When a (10-10) slab of Hf5Al3C in P6_3/mcm is calculated with DFT (r2SCAN), the surface formation energy is 1.9 J m⁻².

When MgHgTeSe in R3m (temperature: 300) is calculated with hybrid DFT (HSE06), the lattice thermal conductivity along the most conductive direction at 300 K from the Boltzmann transport equation with HSE06 is 3.25 W/(m K), the κ_L,avg (300 K, isotopically pure, BTE, HSE06) is 2.97 W/(m K), the relative weight of the four-phonon channel in the scattering of phonons that carry heat, from HSE06-based Boltzmann transport at 300 K is 27.9 %, the phonon mean-free-path at a normalised accumulated thermal conductivity of 0.5 at 300 K (Peierls–Boltzmann equation, HSE06) is 27.7 nm, the κ_ph(300 K) along a from HSE06 Boltzmann transport calculations is 3.25 W/(m K) and the HSE06 phonon thermal conductivity in the b direction at 300 K from Boltzmann transport theory is 3.25 W/(m K).

We ran hybrid DFT (HSE06) on CdAlBiTe in Pca2_1 and found that its calculated smallest direct gap is 0.92 eV.

When a (110) slab of Ba4UN4 in C2 is calculated with DFT (r2SCAN), the surface formation energy is 0.3 J m⁻².

When Ni2IO6 in C2 is calculated with r2SCAN+U, quasi-harmonic to first order, the orientation-averaged CLTE at 300 K calculated with r²SCAN+U is 8.8 ppm/K, the mean linear thermal expansion coefficient from 300 to 1000 K calculated with r2SCAN+U is 10.4 ppm/K, the mean Grüneisen coefficient at 300 K using Hubbard-corrected r2SCAN is 1.24 and the r2SCAN+U thermal pressure coefficient at 300 K is 3.51 MPa/K.

When HfTa3C2 in P3m1 is calculated with DFT (r2SCAN), the magnetic moment is 0.0 μB/atom.

We ran r2SCAN+rVV10 on a (0001) slab of Mg2Al2Te2Se3 in P-3m1 and found that its valence band maximum below the vacuum level is 5.4 eV.

We ran hybrid DFT (HSE06) on BiTa3O9 in P2_1/m and found that its atomic volume is 13 Å^3/atom.

When Ba2Pt3 in P-3m1 is calculated with DFT (r2SCAN), the magnetic moment is 0.0 μB/atom.

When Ti3GeO8 in C222 is calculated with a calculation of effective masses (r2SCAN on HSE06's structure, without spin-orbit coupling), the VB1–VB2 splitting at the VBM is 0.21 eV.

When L21 ErCu2In is calculated with DFT (r2SCAN), the compression modulus is 100 GPa.

When calcium cyanamide in R-3m is calculated with DFT (r2SCAN), the atomic volume is 14 Å^3/atom. Experiment gives it a volume of 14.54 Å³/atom (diffraction).

When Zn3ScGaO6 in R3m is calculated with DFT (r2SCAN), the formation energy is -2.2 eV/atom.

We ran PBEsol with the coupling to phonons on Ba6Pd2Ag in P-31m and found that its Sommerfeld constant γ is 14.57 mJ/(mol K²).

When the (10-13) surface of PrCrTeO6 in P-31c is calculated with r2SCAN+U (remark: may be polar), the surface formation energy is 1.3 J m⁻².

We ran the Boltzmann equation for a metal (r2SCAN, scaled by Ziman's formula, with PBEsol's spin-orbit correction) on PbSc4Te3 in I4/mmm and found that its Ziman resistivity ρ_e-ph at T = 77 K (r²SCAN plus SOC correction, if any) is 6.27 μΩ-cm.

When SrNi2Si in P6_3/mmc is calculated with r2SCAN+rVV10, for the best-conducting or the mean polarisation, the E_pl of the lowest plasmon mode (best-conducting or average polarization) is 4.14 eV.

When BaPtSi in P2_13 is calculated with DFT (r2SCAN), the crystallographic density D_x is 8.05 g/cm³, the ΔE vs. competing phases is -172 meV atom⁻¹, the energy of cohesion is 5.20 eV/atom and the Fermi-level density of states is 0.20 per eV per atom.

We ran r2SCAN+rVV10 on LiTlCdSe3 in Cm and found that its formation energy is -0.7 eV/atom.

We ran r2SCAN, on the structure from HSEsol on orthorhombic indium monosulfide and found that its r2SCAN electronic dielectric constant ε_∞ is 8.04.

When In2SnTe in I-42d is calculated with HISS, the HISS-predicted energy gap is 0.49 eV and the calculated HISS minimum direct gap minus fundamental gap is 0.00 eV.

We ran DFT (r2SCAN) on Pb2Ti3O8 in Cm and found that its atomic volume is 12 Å^3/atom.

When Ga2Si2O7 in C2/c is calculated with r2SCAN+rVV10, the magnetic moment is 0.0 μB/atom.

We ran HSE06+D3 on SbSeS5 in P1 (remark: with a line 96% as strong at 333 cm⁻¹) and found that its position of the strongest Raman peak between 150 and 450 cm⁻¹ (HSE06) is 316 cm-1.